[DFT-PBE] fcc cobalt: elastic constant C44 = 142.6 GPa, largest spin moment on one atom = 1.756 μB [measured: C44 92 GPa (298 K); Co (cubic close-packed (fcc), nanocrystalline, Fm-3m): ordered moment 1.8 μB (film, 21.6 nm, for Co, 300 K, SQUID magnetometry)]
[DFT-HSE06] ordered Hf0.75Zr0.25S1.25Se0.75 in Pm, monoclinic, +4.5% uniaxial deformation along [100]: theoretical band gap = 1.22 eV
[DFT-PBEsol] beryllium carbide in Fm-3m, cubic, -1.5% uniaxial deformation along [110]: theoretical smallest direct gap = 3.842 eV
[DFT-PBE] InScS3, isolated sheet (remark: doubtful): ionization potential = 5.34 eV